First-principles data

- monoclinic ordered Ta₀.₂₅Nb₀.₇₅As₀.₂₅P₀.₇₅ (Cm, no. 8): PET-OMat-S (machine-learned potential) VRH shear modulus G 102.0 GPa, VRH-averaged elastic modulus E 257.9 GPa, highest Gamma-point phonon wavenumber of the calculated cell 387.4 1/cm, ΔE_mix vs. Cm Nb₄AsP₃ and Cm Ta₄AsP₃ 1.222 meV per atom, polycrystalline Poisson's ratio ν (Hill average) 0.265, longitudinal sound velocity v_l (polycrystalline) 6.357 km s⁻¹
- rock-salt NbC: MACE-MPA-0 (machine-learned potential) VRH shear modulus G 176.4 GPa, VRH-averaged elastic modulus E 450.1 GPa, single-crystal elastic constant C11 663.6 GPa, single-crystal elastic constant C12 170.2 GPa, single-crystal elastic constant C44 140.6 GPa, polycrystalline Poisson's ratio ν (Hill average) 0.276; vs measured: shear modulus = 200 GPa (cubic, 293 K), Young's modulus = 580 GPa, C11 = 620 GPa (rock salt, single crystal), C12 = 200 GPa (rock salt, single crystal), C44 = 150 GPa (rock salt, single crystal), Poisson's ratio = 0.22 (298 K)
- monoclinic SnCdCu₂O₄ (C2/m, no. 12): DFT-PBEsol VRH shear modulus G 32.23 GPa, VRH-averaged elastic modulus E 88.88 GPa
- zinc-blende GaP (F4̄3m, no. 216): DFT (LDA) VRH shear modulus G 56.40 GPa, VRH-averaged elastic modulus E 140.0 GPa, single-crystal elastic constant C11 143.0 GPa, single-crystal elastic constant C12 63.55 GPa, single-crystal elastic constant C44 71.33 GPa, polycrystalline Poisson's ratio ν (Hill average) 0.241; vs measured: shear modulus = 56.5 GPa, Young's modulus = 140 GPa, C11 = 141.2 GPa (single crystal, 300 K), C12 = 62.1 GPa (298 K), C44 = 70.33 GPa (single crystal, 300 K), Poisson's ratio = 0.244 (isotropic average of measured elastic constants)
- monoclinic AgTePS (Cc, no. 9): DFT-PBEsol VRH shear modulus G 12.82 GPa, VRH-averaged elastic modulus E 32.63 GPa
- orthorhombic ordered Ni₂Hf₀.₅Zr₀.₅Si₂ (Cmmm, no. 65): MACE-MPA-0 (machine-learned potential) VRH shear modulus G 79.47 GPa, VRH-averaged elastic modulus E 204.5 GPa, highest Gamma-point phonon wavenumber of the calculated cell 466.3 1/cm, polycrystalline Poisson's ratio ν (Hill average) 0.287, longitudinal sound velocity v_l (polycrystalline) 5.961 km s⁻¹, polycrystalline transverse sound velocity 3.260 km s⁻¹
- cubic ordered Mg₂Sn₀.₅Si₀.₅O₄ (F4̄3m, no. 216): DFT-PBEsol VRH shear modulus G 81.34 GPa, VRH-averaged elastic modulus E 208.7 GPa, highest Gamma-point phonon wavenumber of the calculated cell 777.9 1/cm, ΔE_mix vs. Fd3̄m Mg₂SnO₄ and Fd3̄m Mg₂SiO₄ 30.84 meV per atom, polycrystalline Poisson's ratio ν (Hill average) 0.283, longitudinal sound velocity v_l (polycrystalline) 7.963 km s⁻¹
- HFeSe2 (Pnma): SevenNet-0 (machine-learned potential) VRH shear modulus G 20.50 GPa, VRH-averaged elastic modulus E 54.52 GPa, polycrystalline Poisson's ratio ν (Hill average) 0.330, longitudinal sound velocity v_l (polycrystalline) 3.758 km s⁻¹, polycrystalline transverse sound velocity 1.893 km s⁻¹, Debye characteristic temperature from elastic data 253.0 K
- ferroelectric LiTaO3 (R3c): DFT-PBE VRH shear modulus G 84.48 GPa, VRH-averaged elastic modulus E 206.3 GPa, single-crystal elastic constant C11 223.3 GPa, single-crystal elastic constant C12 50.73 GPa, single-crystal elastic constant C13 77.56 GPa, single-crystal elastic constant C33 259.4 GPa; vs measured: shear modulus = 92.02 GPa (trigonal, 298 K, Hill average of single-crystal elastic constants), Young's modulus = 200 GPa (approximate value), C11 = 229.8 GPa (single crystal, 298 K, constant electric field), C12 = 47 GPa (single crystal, 298 K), C13 = 79 GPa, C33 = 275 GPa (trigonal, single crystal, constant electric field)
- monoclinic NbTa₂Ti₃C₆ (P2/m, no. 10): PET-OMAD-S (machine-learned potential) VRH shear modulus G 161.5 GPa, VRH-averaged elastic modulus E 401.4 GPa, highest Gamma-point phonon wavenumber of the calculated cell 719.5 1/cm, ΔE_mix vs. P2/m TiTaC₂ and P2/m TiNbC₂ -1.833 meV per atom, polycrystalline Poisson's ratio ν (Hill average) 0.243, longitudinal sound velocity v_l (polycrystalline) 7.315 km s⁻¹
- trigonal VSiC₂ (P3m1, no. 156): SevenNet-0 (machine-learned potential) VRH shear modulus G 53.42 GPa, VRH-averaged elastic modulus E 146.7 GPa, single-crystal elastic constant C11 273.1 GPa, single-crystal elastic constant C12 144.6 GPa, single-crystal elastic constant C13 152.4 GPa, single-crystal elastic constant C33 298.3 GPa
- orthorhombic ordered Al₀.₅In₀.₅P₀.₅As₀.₂₅Sb₀.₂₅ (Pmm2, no. 25): PET-MAD-S 1.6+D3(BJ) (machine-learned potential) VRH shear modulus G 31.56 GPa, VRH-averaged elastic modulus E 81.37 GPa, highest Gamma-point phonon wavenumber of the calculated cell 388.6 1/cm, ΔE_mix vs. Pmm2 In₄P₂AsSb and Pmm2 Al₄P₂AsSb 15.31 meV per atom, polycrystalline Poisson's ratio ν (Hill average) 0.289, Vickers hardness (empirical model) 4.766 GPa
- monoclinic ordered RuGe₀.₅Si₀.₅ (P2₁, no. 4): DFT-PBE VRH shear modulus G 89.95 GPa, VRH-averaged elastic modulus E 232.9 GPa
- monoclinic ordered Al₀.₁₂₅In₀.₁₂₅Ga₀.₇₅P₀.₂₅As₀.₇₅ (Cm, no. 8): PET-OMat-S (machine-learned potential) VRH shear modulus G 37.36 GPa, VRH-averaged elastic modulus E 93.10 GPa, highest Gamma-point phonon wavenumber of the calculated cell 376.0 1/cm, ΔE_mix vs. Pm InGa₃PAs₃ and Pm AlGa₃PAs₃ 1.810 meV per atom
- orthorhombic ordered Ga₀.₅Al₀.₅As₀.₇₅P₀.₂₅ (Fmm2, no. 42): DFT-PBE VRH shear modulus G 42.30 GPa, VRH-averaged elastic modulus E 105.0 GPa, ΔE_mix vs. P4̄m2 GaAlAs₂ and P4̄m2 GaAlP₂ 3.936 meV per atom, polycrystalline Poisson's ratio ν (Hill average) 0.242, Vickers hardness (empirical model) 6.387 GPa, longitudinal sound velocity v_l (polycrystalline) 5.522 km s⁻¹
- monoclinic Al₂Ga₂GeO₈ (C2/m, no. 12): MACE-MPA-0 (machine-learned potential) VRH shear modulus G 86.31 GPa, VRH-averaged elastic modulus E 218.2 GPa, polycrystalline Poisson's ratio ν (Hill average) 0.264, longitudinal sound velocity v_l (polycrystalline) 7.535 km s⁻¹, polycrystalline transverse sound velocity 4.266 km s⁻¹, Debye characteristic temperature from elastic data 642.7 K
- trigonal Al₃In₃Sb₂PAs₃ (P31m, no. 157): SevenNet-0 (machine-learned potential) VRH shear modulus G 19.35 GPa, VRH-averaged elastic modulus E 51.75 GPa, highest Gamma-point phonon wavenumber of the calculated cell 356.1 1/cm, ΔE_mix vs. P3m1 InAlPAs and P3m1 InAlSbAs 1.789 meV per atom, polycrystalline Poisson's ratio ν (Hill average) 0.337, Vickers hardness (empirical model) 2.922 GPa
- WMoO4 (Cm): PET-MAD-S 1.6+D3(BJ) (machine-learned potential) VRH shear modulus G 71.46 GPa, VRH-averaged elastic modulus E 176.8 GPa, polycrystalline Poisson's ratio ν (Hill average) 0.237
- tetragonal SiGe₂C₅ (I4̄2m, no. 121): PET-OMat-S (machine-learned potential) VRH shear modulus G 196.7 GPa, VRH-averaged elastic modulus E 455.4 GPa, ΔE_mix vs. P4̄m2 Si₃Ge and P4̄m2 GeC₃ -266.2 meV per atom
- Zn2SnGeO6 (R3): SevenNet-l3i5 (machine-learned potential) VRH shear modulus G 34.99 GPa, VRH-averaged elastic modulus E 96.95 GPa, single-crystal elastic constant C11 276.5 GPa, single-crystal elastic constant C12 131.3 GPa, single-crystal elastic constant C13 72.44 GPa, single-crystal elastic constant C33 200.1 GPa
- Hg3Zn3STe5 (P3m1): SevenNet-l3i5+D3(BJ) (machine-learned potential) VRH shear modulus G 12.61 GPa, VRH-averaged elastic modulus E 34.61 GPa, single-crystal elastic constant C11 60.08 GPa, single-crystal elastic constant C12 39.76 GPa, single-crystal elastic constant C13 31.15 GPa, single-crystal elastic constant C33 83.53 GPa
- cubic FeAl₃Co₄ (Im3̄m, no. 229): PET-OMat-S (machine-learned potential) VRH shear modulus G 100.5 GPa, VRH-averaged elastic modulus E 253.3 GPa, highest Gamma-point phonon wavenumber of the calculated cell 389.4 1/cm, ΔE_mix vs. Pm3̄m CoFe and Pm3̄m CoAl 8.123 meV per atom
- B1 ZnO: DFT-r2SCAN VRH shear modulus G 74.66 GPa, VRH-averaged elastic modulus E 198.4 GPa, single-crystal elastic constant C11 261.9 GPa, single-crystal elastic constant C12 158.6 GPa, single-crystal elastic constant C44 95.58 GPa, polycrystalline Poisson's ratio ν (Hill average) 0.329; vs measured: ZnO (P63mc): shear modulus = 47 GPa, Young's modulus = 127 GPa (ceramic, 298 K, extrapolated to zero porosity), Poisson's ratio = 0.34
- cubic AgTe₃ (Im3̄m, no. 229): PET-OMAD-S (machine-learned potential) VRH shear modulus G 20.40 GPa, VRH-averaged elastic modulus E 54.79 GPa, single-crystal elastic constant C11 117.1 GPa, single-crystal elastic constant C12 28.66 GPa, single-crystal elastic constant C44 11.44 GPa, polycrystalline Poisson's ratio ν (Hill average) 0.343